Compound  Symmetry  System  Functional  Remark  Result  expt.
TiO₂-II(110) surface  -  t_film = 10.5 Å  OFR2  -  ionization potential 7.1 eV  TiO2 (P42/mnm): ionisation energy = 8.2 eV ((110) face)
Na₃TaS₄  I4̄2m  substitutional vanadium on the Ta site, on 1 of 5 sublattice sites  PBEsol  -  substitution energy E_sub 0.9 eV  -
ZnIn₂  Fm3̄m  Hg_In defect, on 1 of 16 sublattice sites  PET-MAD-S 1.6 (machine-learned potential)  -  substitution energy E_sub 0.0 eV  -
LaIrCoO₆(112̄0) surface  P312  t_film = 5.0 Å  r²SCAN+rVV10  -  highest spin magnetic moment among all atomic sites 2.752 μ_B  -
Ni₄Pd  Immm  -  HSEsol  -  volume per atom 12 Å³ per atom  -
SiAsS  P1̄  freestanding sheet, 1 layer thick  r²SCAN+D3(BJ)  -  CBM effective mass 0.33 m₀  -
CdHg₂ZnS₄  C2  -  PET-OMAD-S (machine-learned potential)  -  volume per atom 23 Å³ per atom  -
MnIn  P4/mmm  -  PBEsol  -  average DOS within approximately ±0.4 eV of the Fermi level 0.661 states/eV per atom; spin polarization near the Fermi level -27.71 %; VRH shear modulus G 56.08 GPa; modulus of elasticity (Hill average) 141.1 GPa; C11 189.9 GPa; C12 41.12 GPa  -
Ta₂W(112̄0) surface  P3̄m1  t_film = 9.1 Å  PBEsol  -  electron work function 4.8 eV  -
NbW₂SSe₅  Cm  -  rev-vdW-DF2  -  average DOS within approximately ±0.4 eV of the Fermi level 0.379 states/eV per atom  -
Ta₇GeCo₄  Immm  dopants on nearby sites  r2SCAN  -  E_int of the pair (< 0 for attraction) -0.202 eV  -
B-Ta₂O₅  -  Na_Ta defect, on 1 of 8 sublattice sites  r²SCAN+D3(BJ)-ATM  -  substitution energy E_sub 13.4 eV  -
B2 FeAl  -  Cr_Fe defect, on 1 of 16 sublattice sites  r2SCAN  doubtful: the cells may differ in a second way, such as a distortion that only some of them made, so their differences needn't come from the stated change  mean distance between the dopant and its 8 nearest neighbours 2.679 Å  -
W₂Cr₂CN₃  P6̄m2  Si_C defect, on 1 of 4 sublattice sites  vdW-DF  -  average DOS within approximately ±0.4 eV of the Fermi level 0.564 states/eV per atom  -
Ba2RuRhGe2  P-4m2  neutral Rh-on-Ru antisite, 24-atom cell  HSE06  -  average DOS within approximately ±0.4 eV of the Fermi level 0.465 states/eV per atom  -
Ti2Cr2C3N  R-3m  -  r2SCAN  -  unit-cell parameter a 2.947 Å; length of lattice vector c 28.77 Å  -
Al₂Ti₂GeO₉  C2/m  P_O defect (site 3 of 7), on 1 of 18 sublattice sites  MACE-MPA-0 (machine-learned potential)  -  substitution energy E_sub 4.5 eV  -
Mn3FeBC3  Pm  -  PBEsol  -  E_form 0.0 eV/atom  -
DySBr  Pmmn  -  rVV10  -  E_form -2.2 eV/atom  -
WMo2Ge6  Fmmm  (001) surface, 14.0 Å film  r2SCAN  -  calculated E_gap 0.0 eV  -
TeO₂(010) surface  Fdd2  t_film = 10.6 Å  r²SCAN+rVV10  -  E_surf 0.6 J m-2  -
RaS₂(010) surface  C2/c  t_film = 4.8 Å  HSE06  -  E_vac − E_CBM 2.7 eV  -
Cu₂Ge(100) surface  P4/nmm  t_film = 9.2 Å  LDA  -  average DOS within approximately ±0.2 eV of the Fermi level 0.479 states/eV per atom  -
Fe₃PdNi₄  Pmma  neutral Pd_Fe defect (site 1 of 3), supercell size: 32 atoms, reference: pure elements  PBEsol  -  formation energy E_f 0.4 eV  -
MnGa₂SbO₈  Cmmm  -  PBEsol  -  average DOS within approximately ±0.4 eV of the Fermi level 0.261 states/eV per atom; spin polarization near the Fermi level 72.81 %; highest spin magnetic moment among all atomic sites 1.967 μ_B  -
ZrHf₂Ta₂Co  I4̄m2  -  HSE06  doubtful: it includes the strain energy of another functional's geometry  E_form 0.0 eV/atom  -
Y₄Ir₄Ga  C2/m  neutral v_Ir defect (10-fold site), supercell size: 27 atoms, reference: pure elements  LDA  doubtful: it includes the strain energy of another functional's geometry  formation energy E_f 1.7 eV  -
Fe3Al4  C2/m  Sn substituting for Al (10-fold site), 8.33% Sn  rMS-RPBEl  -  average DOS within approximately ±0.4 eV of the Fermi level 0.475 states/eV per atom; spin polarization near the Fermi level -34.27 %; net μ_spin per cell 16.25 μ_B; highest spin magnetic moment among all atomic sites 2.151 μ_B  -
D022-TiNi₃(100) surface  -  t_film = 7.1 Å  AM05  -  average DOS within approximately ±0.2 eV of the Fermi level 0.929 states/eV per atom  -
Ni₆AuZn₅  P2/m  neutral Au_Ni defect (next to 2 Au, 4 Ni and 6 Zn), supercell size: 24 atoms, reference: pure elements  r2SCAN  -  formation energy E_f 0.5 eV  -
Sc₈FeCu₂  C2/m  neutral Fe_Cu defect, supercell size: 33 atoms, reference: pure elements  r²SCAN+rVV10  -  formation energy E_f 1.3 eV  -
Ba₂TaRuO₆  P4/mmm  P_O defect (next to 2 Ta), on 1 of 24 sublattice sites  LDA  -  average DOS within approximately ±0.4 eV of the Fermi level 0.388 states/eV per atom; spin polarization near the Fermi level -7.37 %; net μ_spin per cell 1.636 μ_B; highest spin magnetic moment among all atomic sites 0.289 μ_B  -